{"formula": "BiAlO3", "sg": "#25", "xc": "LAK", "calculated E_gap [eV]": 0.00}
{"formula": "ordered Mg0.5Zn0.5WO4", "sg": "#3", "case": "pressurized to 8 GPa", "xc": "B3LYP", "calculated E_gap [eV]": 4.74}
{"formula": "ScGe2GaTe5", "sg": "#156", "case": "+2% (0001) biaxial strain", "xc": "rVV10", "V/N [Å3/atom]": 29.9}
{"formula": "Ba4Cu2O3S3", "sg": "#8", "xc": "r²SCAN+D4", "ΔEf [eV/atom]": -1.88}
{"formula": "Ba2PbNb3O9", "sg": "P4/mmm", "case": "at 5 GPa", "xc": "GGA-PBE", "V/N [Å3/atom]": 13.5}
{"formula": "monoclinic NiWO4", "case": "+1% [100] uniaxial strain", "xc": "GGA-PBEsol", "remark": "not the ground state", "V/N [Å3/atom]": 10.4, "experimental value": "unstrained NiWO4 (P2/c): volume 10.65 Å³/atom (diffraction)"}
{"formula": "TiW", "sg": "#65", "case": "+3% [010] uniaxial strain", "xc": "GGA-PBEsol", "V/N [Å3/atom]": 15.8}
{"formula": "NiZn", "sg": "#187", "xc": "GGA-PBE", "Fermi-level density of states [states/eV per atom]": 0.700}
{"formula": "Co2Cu3Al2", "sg": "#160", "case": "+1% (0001) biaxial strain", "xc": "EAM (force field)", "V/N [Å3/atom]": 13.1}
{"formula": "B20 CoSi", "sg": "P213", "case": "+2.4% biaxial strain in the (001) plane", "xc": "GGA-PBEsol", "remark": "without LO-TO splitting", "highest phonon wavenumber at q = 0 (without LO–TO splitting) [cm⁻¹]": 431, "experimental value": "unstrained CoSi (P213): highest zone-centre phonon 420 cm⁻¹ (single crystal, infrared reflectivity)"}
{"formula": "LaLuAl2O6", "sg": "P21/c", "xc": "r²SCAN", "electron band mass [m_e]": 1.46}
{"formula": "ordered W0.5Mo0.5SSe", "sg": "#156", "case": "+0.5% (0001) biaxial strain", "xc": "PBE+D3(BJ)", "electron band mass [m_e]": 0.53}